Calculated properties

compound & symmetry & system & theory & remark & result & expt. \\
\hline
PdY$_{3}$Ge$_{3}$ & C2/m & - & r2SCAN & - & shear modulus G 57 GPa; elastic modulus (E) 143 GPa & - \\
Al$_{9}$Sr$_{19}$N$_{9}$ & C2/m & - & r²SCAN+rVV10 & - & density 3.55 g cm⁻³; decomposition energy (negative if stable) 267 meV per atom; crystal binding energy relative to isolated atoms 3.62 eV atom⁻¹; density of states at the Fermi level 0.21 per eV per atom & - \\
Sc3HgS & Pnma & (111) surface & r²SCAN+rVV10 & - & surface energy γ 1.42 J m-2 & - \\
4H-RhBaO$_{3}$ & P6$_{3}$/mmc & (10$\bar{1}$0) face & r2SCAN & - & work function 3.45 eV & - \\
cubic SnTe & - & elements: metals & r²SCAN+rVV10 & - & lowest E$_{f}$ (antisite pair) 1.56 eV & - \\
Pd$_{5}$Ca$_{6}$ & Immm & - & r2SCAN & - & formation energy -0.62 eV atom⁻¹ & - \\
BiS$_{2}$ & C2/m & - & G0W0@r²SCAN & - & quasi-particle gap from single-shot GW 1.72 eV & optical gap = 1.1 eV (at an unstated temperature, by UV-Vis-NIR spectroscopy) \\
ZnCuNi$_{3}$La & P2/m & - & r2SCAN & - & density 8.31 g cm⁻³; decomposition energy (negative if stable) 4 meV per atom; crystal binding energy relative to isolated atoms 4.16 eV atom⁻¹; density of states at the Fermi level 0.33 per eV per atom & - \\
Ta$_{2}$SrSb$_{2}$O$_{9}$ & Fmm2 & - & r2SCAN & - & incompressibility 93 GPa & - \\
TiZnAl2 & P4/mmm & (111) surface & RPBE & - & RPBE-calculated oxygen adsorption energy ΔE_O* -1.84 eV; CO adsorption energy using the revised PBE functional of Hammer, Hansen and Nørskov -1.39 eV; ΔE_O* − ΔE_CO* from RPBE -0.45 eV & - \\
Al$_{2}$Mg$_{2}$Se$_{3}$S$_{2}$ & P$\bar{3}$m1 & - & G0W0@r²SCAN (with r²SCAN's spin-orbit coupling added) & - & calculated smallest direct gap from G0W0 with spin-orbit coupling 2.95 eV; smallest vertical gap minus band gap by single-shot GW including spin-orbit effects 0.00 eV & - \\
CdCu$_{2}$SiTe$_{2}$S$_{2}$ & C2 & - & r2SCAN & - & formation energy -0.40 eV atom⁻¹ & - \\
Cr3MnGa2 & P4/mmm & - & r2SCAN & - & shear modulus G 57 GPa; elastic modulus (E) 139 GPa & - \\
TiNb4In & Cm & - & r2SCAN & - & shear modulus G 49 GPa; elastic modulus (E) 131 GPa & - \\
K$_{3}$TbP$_{2}$O$_{8}$ & P2$_{1}$/m & - & r2SCAN & - & density 3.98 g cm⁻³; decomposition energy (negative if stable) -44 meV per atom & - \\
GaZnNd & P6$_{3}$mc & (10$\bar{1}$0) face, slab: large & the study of adsorption in BEEF-vdW (on RPBE's structures) & - & BEEF-vdW error estimate for E$_{ads}$(H) 0.14 eV & - \\
Ga$_{2}$Ni$_{2}$La$_{3}$ & Pbcm & - & r2SCAN & - & density 7.14 g cm⁻³; decomposition energy (negative if stable) 9 meV per atom; crystal binding energy relative to isolated atoms 4.36 eV atom⁻¹; density of states at the Fermi level 0.66 per eV per atom & - \\
BiCaO$_{3}$ & P2$_{1}$/c & - & r²SCAN+rVV10 & - & magnetic moment 0.00 μ_B/atom & - \\
AlHg$_{2}$CuTe$_{4}$ & Pmn2$_{1}$ & - & HSE06 & - & calculated band-gap energy 0.96 eV & - \\
NaTl-type LiZn & Fd-3m & (100) surface & PBEsol & - & surface energy γ 0.96 J m-2 & - \\
Cu3TaTe2S2 & Cmm2 & (110) surface & r2SCAN & - & surface energy γ 0.41 J m-2 & - \\
Zn$_{4}$SeS$_{3}$ & R3m & - & HSE06 & - & calculated E$_{g}$ (direct) 2.77 eV; calculated band gap with SOC 2.64 eV & - \\
LuGa(BO3)2 & R-3 & (10-14) surface & r2SCAN & - & surface energy γ 0.90 J m-2 & - \\
Sn$_{3}$PtK & I4mm & - & RPBE & −0.95 eV and −1.08 eV on other faces & CO adsorption energy using the revised PBE functional of Hammer, Hansen and Nørskov -0.78 eV & - \\